{"compound": "TlSbTe2 (thallium antimony telluride)", "space_group": "No. 166", "method": "r²SCAN+rVV10", "crystal density [g cm⁻³]": 7.25, "E_compound − E_competing phases [meV/atom]": -21, "E_coh [eV/atom]": 2.78, "experimental value": "density = 7.34 g/cm³ (X-ray density)"}
{"compound": "CoK2Mn2S4", "space_group": "No. 21", "method": "r²SCAN+rVV10", "theoretical lowest direct bandgap [eV]": 1.03}
{"compound": "O4SrYb3", "space_group": "No. 221", "method": "r²SCAN", "ΔHf [eV/atom]": -3.07}
{"compound": "RhBe", "space_group": "Pm-3m", "method": "GGA-PBE", "crystal density [g cm⁻³]": 8.65, "E_coh [eV/atom]": 5.33, "total DOS at the Fermi energy [per eV per atom]": 0.70, "experimental value": "density = 9.036 g/cm³ (X-ray density)"}
{"compound": "AgCuF7", "space_group": "No. 74", "method": "GGA-PBE", "maximum atomic magnetic moment μ_max [Bohr magnetons]": 0.85, "saturation magnetization [T]": 0.08, "abs((N_↑ − N_↓)/(N_↑ + N_↓)) at EF [%]": 48, "energy change from FM to the most stable non-FM ordering [meV per magnetic atom]": 29}
{"compound": "hexagonal cesium nickel trifluoride", "space_group": "No. 194", "method": "r²SCAN+rVV10", "theoretical lowest direct bandgap [eV]": 3.17}
{"compound": "BaBe2O7Si2", "space_group": "No. 5", "method": "r²SCAN", "crystal density [g cm⁻³]": 3.98, "E_compound − E_competing phases [meV/atom]": 6, "E_coh [eV/atom]": 6.39, "experimental value": "BaBe2O7Si2 (barylite, Pna21): density = 4.046 g/cm³"}
{"compound": "BaCo2P4", "space_group": "No. 139", "method": "r²SCAN", "total magnetic moment per atom [μB per atom]": 0.00}
{"compound": "Ba2MnO6Sb", "space_group": "No. 139", "method": "r²SCAN", "crystal density [g cm⁻³]": 6.76, "E_coh [eV/atom]": 5.14}
{"compound": "SmFeO3", "space_group": "R3c", "method": "r²SCAN", "remark": "4f moments left out", "total magnetic moment per atom [μB per atom]": 0.00, "experimental value": "SmFeO3 (orthoferrite, Pnma): saturation moment per atom = 0.0082 μB (in a saturating field, weak ferromagnetic moment of canted antiferromagnet)"}
{"compound": "HfN6Sc4Sr", "space_group": "No. 164", "method": "r²SCAN", "V/N [Å³ per atom]": 12.5}
{"compound": "Mg3Ag4Sn5", "space_group": "P-43m", "method": "GGA-PBE", "compression modulus [GPa]": 55}
{"compound": "Br6CrFe2", "space_group": "No. 58", "method": "r²SCAN+U+rVV10", "total magnetic moment per atom [μB per atom]": 0.00}
{"compound": "Cs(BF4)F2", "space_group": "I-4m2", "method": "r²SCAN", "crystal density [g cm⁻³]": 2.95, "E_compound − E_competing phases [meV/atom]": 177, "E_coh [eV/atom]": 3.80}
{"compound": "CuI (copper iodide)", "space_group": "No. 8", "method": "vdW-DF-cx", "total magnetic moment per atom [μB per atom]": 0.00}
{"compound": "Cl3FeOZn", "space_group": "No. 25", "method": "r²SCAN+U+rVV10", "total magnetic moment per atom [μB per atom]": 0.00}
{"compound": "Cl6CrCs2Ti", "space_group": "No. 12", "method": "r²SCAN+U+rVV10", "remark": "the magnetic order is undecided", "maximum atomic magnetic moment μ_max [Bohr magnetons]": 3.41, "saturation magnetization [T]": 0.00, "energy change from FM to the most stable non-FM ordering [meV per magnetic atom]": -97}
{"compound": "Zn2TiO4 (zinc orthotitanate)", "space_group": "No. 95", "method": "r²SCAN", "V/N [Å³ per atom]": 10.8, "experimental value": "volume = 10.81 Å³/atom (diffraction)"}
{"compound": "BeO4ScY", "space_group": "No. 62", "method": "HSE", "theoretical Eg [eV]": 6.19}
{"compound": "BeFe2SCl4", "space_group": "I41/amd", "method": "r²SCAN+U", "V/N [Å³ per atom]": 21.9}
{"compound": "Al2CuNi", "space_group": "No. 225", "method": "r²SCAN", "total magnetic moment per atom [μB per atom]": 0.00}
{"compound": "CaMnF6", "space_group": "R-3", "method": "r²SCAN+U", "gravimetric capacity when filled with Li [mAh/g]": 124, "average lithium insertion voltage [V]": 4.26}
{"compound": "Li2V5O12", "space_group": "P1", "method": "r²SCAN+U", "maximum atomic magnetic moment μ_max [Bohr magnetons]": 0.77, "saturation magnetization [T]": 0.00, "energy change from FM to the most stable non-FM ordering [meV per magnetic atom]": -1}
{"compound": "hematite (iron(III) oxide)", "system": "transition: Néel", "method": "r²SCAN linear response, Monte Carlo", "Néel temperature from linear-response theory [K]": 1041, "experimental value": "Néel temperature = 948 K (α, weak ferromagnetism)"}